Simulation summary

Task: estimate the revPBE result for Ba2ZnTeO6 (Fm-3m).
Answer: theoretical band gap 0.4 eV
As measured, Ba2ZnTeO6 (12-layer polytype, R-3m) has a band gap of 3.52 eV (powder, UV-visible absorption).

Task: estimate the r²SCAN result for an isolated sheet of Sb2SeTe2 (remark: doubtful).
Answer: electron affinity 4.7 eV

Q: What does GW (G0W0@PBE) give for ZrO2 (P42/nmc) (-2.25% uniaxial strain along [110], other dimensions held)?
A: The theoretical smallest direct gap is 5.635 eV.
When ZrO2 (tetragonal, P42/nmc) is measured, the smallest direct gap is 5.87 eV (film, nanostructure, 5 nm layers in Al2O3 nanolaminate, Al2O3 absorption subtracted, optical transmission and reflection).

Task: estimate the PBE0@PBE result for an isolated sheet of Pb2SSe (+0.75% biaxial strain in its plane) (remark: doubtful).
Answer: ionization potential 5.0 eV